With DFT (PBEsol), we obtain for the La-Zn-Ga compound La3Zn2Ga in P4/mmm (-1.5% biaxial strain in the (100) plane) a near-Fermi-level density of states (DOS, window half-width ≈ 0.2 eV) of 1.031 states/eV per atom, a strain energy of 1.933 meV/atom and an average in-plane stress (tensile positive) of -0.889 GPa. With r2SCAN meta-GGA, we obtain for tantalum vanadium nitride (TaVN2) in P31m (on the lattice of TaNbN2) a calculated energy gap of 0.00 eV. Calculations on ordered ScTe0.5Se0.5 in P-6m2 with DFT (PBEsol) yield a lowest zone-center optical phonon frequency (negative if imaginary) of 136.0 cm⁻¹, a phonon contribution to the basal-plane electrical resistivity at 300 K of 50.21 micro-ohm cm, a phonon-limited resistivity along the c axis at 300 K of 38.75 micro-ohm cm, an electron-phonon coupling constant λ of 0.315 and a 300 K electron mean free path of 4.818 nm. With HSE06 hybrid DFT, we obtain for magnesium oxide (MgO2) in Pa-3 (+3% uniaxial strain along [001]) a V/N of 9.6 Å³ per atom. Calculations on the Ag-Sn compound Ag5Sn in P2/m with optB88-vdW yield a near-Fermi-level density of states (DOS, window half-width ≈ 0.4 eV) of 0.295 states/eV per atom. With EAM (force field), we obtain for the Ni-Pd compound Ni5Pd in R32 a lowest zone-center optical phonon frequency (negative if imaginary) of 113.6 cm⁻¹. Calculations on Pb4Se5S3 in Cm with PET-OMat-S (machine-learned potential) yield a transverse elastic wave velocity in the polycrystal of 1.497 km s⁻¹ and a Debye temperature derived from elastic moduli of 161.9 K. Calculations on the V-Cr compound V3Cr in Immm with DFT (PBEsol) yield a lowest zone-center optical phonon frequency (negative if imaginary) of 231.6 cm⁻¹. Calculations on CsK2BiF6 in R3 with r2SCAN meta-GGA yield a V/N of 21.2 Å³ per atom. Calculations on the Nb-Co-Ni-Al compound NbCoNiAl in F-43m with DFT (PBEsol) yield a near-Fermi-level density of states (DOS, window half-width ≈ 0.2 eV) of 0.995 states/eV per atom, a mean carrier speed at the Fermi energy of 2.135 10⁵ m/s, a spin polarisation of the electronic states near the Fermi level of -22.90 %, a Voigt–Reuss–Hill shear modulus of 48.70 GPa, an E_VRH of 135.3 GPa and an elastic stiffness constant C11 of 230.6 GPa. With DFT (PBEsol), we obtain for AgBO2 in I-42d a low-frequency dielectric constant of 12.0. Calculations on MnCuP4 in P2/m with PBEsol+SOC yield a near-Fermi-level density of states (DOS, window half-width ≈ 0.2 eV) of 0.369 states/eV per atom. Calculations on CaMgO2 in P3121 with HSE06 hybrid DFT yield a calculated smallest valence-to-conduction band gap at the same k-point of 5.140 eV. With r2SCAN meta-GGA, we obtain for the Al-Ag-Cu compound AlAgCu2 in P4mm a basal-plane resistivity scaling figure of merit (ρ0λ) of 8.320 10⁻¹⁶ Ω m² and a c-axis resistivity scaling figure of merit (ρ0λ) of 8.931 10⁻¹⁶ Ω m². Calculations on GaAl2SbP2 in Cm with DFT (PBEsol) yield a formation energy per atom of -0.34 eV atom⁻¹. With TM, we obtain for ilmenite-type ZnSnO3 in R-3 a calculated smallest valence-to-conduction band gap at the same k-point of 1.809 eV. In the lab, it shows a band gap of 3.7 eV (powder, optical absorption).